crystal  symmetry  system  experiment  method  remark  calculated E_gap [eV]
Ni2SrBa3H8  Amm2, #38  -  -  hybrid DFT (HSE06)  -  0.9
Cu2SrAs2  P4/nmm, #129  (1 0 0) slab, thickness t = 8.5 Å  bulk Cu2SrAs2 (I4/mmm): band gap 0 eV (a metal, no gap)  hybrid DFT (HSE06)  -  0.0
ZnRhSc2  Fm-3m, #225  (1 1 0) slab, thickness t = 4.6 Å  -  WC  -  0.0
K3NaAu2As2  Pm  -  -  DFT-PBEsol  -  0.7
Ga2Y6SeS11  Cm, #8  -  -  hybrid DFT (HSE06)  -  3.0
WAl2O6  P-31m, #162  (11-20) slab, thickness t = 9.5 Å  -  sX-LDA  -  3.7
Fr2Se3  Cmc21, #36  -  -  HISS  -  2.1
D019 Ir3W  -  (10-11) slab, thickness t = 6.4 Å  -  hybrid DFT (HSE06)  -  0.0
Ni4MgP2  R-3m, #166  (11-20) slab, thickness t = 9.4 Å  -  SOGGA  -  0.0
AlNi2Mg  P4/mmm, #123  (1 1 0) slab, thickness t = 8.1 Å  -  HSEsol  -  0.0
Fe2SrO6  P-31m, #162  -  -  AM05  doubtful: the gap is so narrow that the bands may be crossed or inverted  0.0
Ag2Au2Mg3  R-3m, #166  (0001) slab, thickness t = 13.4 Å  -  HISS  -  0.0
Cu2NiSr  R3m, #160  (11-20) slab, thickness t = 8.2 Å  -  MS1  -  0.0
Ru2YGeSi  -  (100) surface slab, ca. 8 Å thick, outermost ruthenium exchanged for nickel  -  hybrid DFT (HSE06)  -  0.0
Sc5AsSe4  Immm, #71  (1 0 0) slab, thickness t = 3.8 Å  -  hybrid DFT (HSE06)  -  0.0
Cr2Zr2HfN5  C2/m, #12  (0 1 0) slab, thickness t = 8.9 Å  -  DFT (r2SCAN)  -  0.0
Sc3Ru2Pt  P4/mmm  -  -  HSEsol  -  0.0
Sr2SnI6  C2/m  -  -  DFT (LDA)  -  2.3
GaFeSc4  C2/c, #15  (0 0 1) slab, thickness t = 10.6 Å  -  DFT-PBEsol  -  0.0
Ga2Cu2MgSr  P-3m1, #164  (11-20) slab, thickness t = 8.5 Å  -  HSE12  -  0.0
BiCuO3  -  (100) surface slab, thickness t ≈ 10 Å (ordered-cell indices)  -  HSE12  -  0.0
Cr2Sc2CSi2  C2/m, #12  (1 0 0) slab, thickness t = 12.7 Å  -  DFT (LDA)  -  0.0
CuSrSi2  P21/m, #11  -  -  HSE12s  -  0.0
Ti6NiAs2  -  (10-10) film, about 12 Å thick (on the ordered crystal's own axes), with Nb for the outermost Ti  -  hybrid DFT (HSE06)  -  0.0